DFT results

beta-trisilicon tetranitride by HSE06@PBE => calculated width of the largest electronic gap close to E_F 5.710 eV, calculated E_gap (HOMO-LUMO) 5.710 eV [lab value: Si3N4 (amorphous): band gap = 5.0 eV (298 K)]
B2 NiMn(110) surface, d_slab = 4.1 Å by vdW-DF2 => work function 4.29 eV
Ag1 F4 Li1(001) surface (space group P2_1/c), d_slab = 12.1 Å by rev-vdW-DF2 => VBM depth below vacuum 9.02 eV
niobium monoarsenide (space group I4_1md) by rSCAN => calculated electronic band gap 0.00 eV [lab value: band gap = 0 eV (metallic, no gap)]
C10 Ge1 Si8 Sn1 (space group Pm) by PET-MAD-S 1.6 (machine-learned potential) => shear modulus (VRH average) 159.4 GPa, Young's modulus E in the Hill approximation 377.2 GPa, ω_max(Γ) of the simulation cell 916.7 1/cm, ΔH_mix relative to SnSi4C5 (R3m) and GeSi4C5 (R3m) 2.098 meV per atom
MgZnSe2 (space group P63mc), (10-10) surface, 3.6 Å film by DFT (LDA) => VBM depth below vacuum 6.01 eV
wurtzite cadmium(II) selenide (space group P6_3mc), neutral F_i, Cd-rich environment, 36 atoms per supercell by DFT (PBEsol) => formation enthalpy -1.54 eV
zinc-blende Sn0.5Ge0.5, B_Sn, substituted fraction x = 1/16 by DFT (PBEsol) => ΔE_sub 1.17 eV
Hf1 Se3 Te1 Zr1 (space group Pm) by PBE+D3(BJ) => formation energy -1.21 eV atom⁻¹
Zn4S2SeTe (space group Cm), (010) surface, 8.1 Å film by DFT (LDA) => VBM depth below vacuum 5.80 eV
ScYN2, (11-20) film, about 8 Å thick by DFT (PBEsol) => a-axis length 4.742 Å, b-axis length 6.634 Å, average distance from each atom to its closest neighbor 2.129 Å, z_max − z_min of the atomic positions 5.915 Å
Co1 Ni2 Si6 (space group P-3m1), neutral V_Si (next to 4 Ni), supercell size: 36 atoms by DFT (PBE) (remark: doubtful) => density of states within about 0.4 eV of the Fermi energy 0.256 states/eV per atom
arsenious sulfide (space group P-1), 2D sheet, layer count 1 by PBE+D3(BJ) => electron affinity (EA) 3.45 eV
Al2 Ni1(11-20) surface (space group P-3m1), d_slab = 7.0 Å by DFT (PBEsol) => calculated electronic band gap 0.00 eV
Ti2 Zr1(11-20) surface (space group P-6m2), d_slab = 11.7 Å by DFT (LDA) (remark: doubtful: it includes the strain energy of another functional's geometry) => γ_surf 2.08 J/m^2
Sr2ZrTiO6 (space group Fm-3m) by SevenNet-0 (machine-learned potential) => formation energy -3.20 eV atom⁻¹
WC-type niobium(III) nitride(11-20) surface, d_slab = 5.9 Å by PW91 (remark: doubtful: it includes the strain energy of another functional's geometry) => γ_surf 2.99 J/m^2
anti-CdI2-type ditantalum carbide(10-10) surface, d_slab = 10.7 Å by DFT (PBEsol) => density of states within about 0.2 eV of the Fermi energy 0.706 states/eV per atom
Ba1 Te4 Th1 (space group C2/m) by DFT (r2SCAN) => density of states within about 0.4 eV of the Fermi energy 0.107 states/eV per atom
Hf1 S2 Se2 Sn1 (space group P3m1), Fe_Sn, substituted fraction x = 1/4 by rev-vdW-DF2 => a-axis length 3.694 Å, lattice constant c 12.03 Å, ⟨d_NN⟩ (dopant site, 6-fold coordination) 2.453 Å, relative variation of the volume per atom -3.051 %
2H-aluminum monophosphide by DFT (PBE) => static dielectric constant ε_0 10.5 [lab value: AlP (F-43m): static permittivity = 9.8 (300 K)]
Hf2 O6 Th1 (space group P-31m), N_O, x_N = 16.7% by DFT (r2SCAN) => total magnetic moment per cell 1 μB, max. atomic spin moment m_s 0.661 μB
indium monoantimonide, (100)-oriented film, around 12 Å in thickness by DFT (PBE) => density of states within about 0.2 eV of the Fermi energy 0.402 states/eV per atom
Nb1 S3 Te1 W1 (space group P3m1) by vdW-DF (remark: doubtful) => density of states within about 0.4 eV of the Fermi energy 0.482 states/eV per atom
B2 MgAg(110) surface, d_slab = 7.0 Å by DFT (PBEsol) => work function 4.02 eV
B2 Ba1 O7 Sc2 (space group R32) by DFT (PBE) => K_0 69 GPa
ordered GeS0.5Se0.5 (space group R3m), neutral V_S, supercell size: 28 atoms by DFT (LDA) => mean outward relaxation of the nearest neighbours around the defect -0.105 Å, largest atomic shift in the host crystal 0.143 Å
Ga2 In1 Sb3 Te9, 2D sheet by DFT (LDA) (remark: doubtful: the cell and its end members may not have kept one structure) => mixing enthalpy ΔH_mix with respect to InSbTe3 and GaSbTe3 in the same 2D structure 1.608 meV per atom
ordered Zn0.5Cd0.5As2 (space group F222) by DFT (PBE) (remark: doubtful: it includes the strain energy of another functional's geometry) => ΔH_mix relative to CdAs2 (I4122) and ZnAs2 (I4122) -1.931 meV per atom
Ga4Se3S (space group P3m1), Ge substituting for Ga (site 1 of 4), 1 in 16 by PBE+D3(BJ) (remark: doubtful: the moment doesn't fit the electron count, so bands are partly filled on this k-mesh) => total magnetic moment per cell 0.673 μB, max. atomic spin moment m_s 0.076 μB
Ga2Al2P3As (space group Cm), (010) surface, 9.8 Å film by DFT (PBEsol) => VBM depth below vacuum 5.36 eV
α-quartz GeO2 (space group P3221), (0001) surface, 7.6 Å film by TPSS => electron affinity (EA) 5.14 eV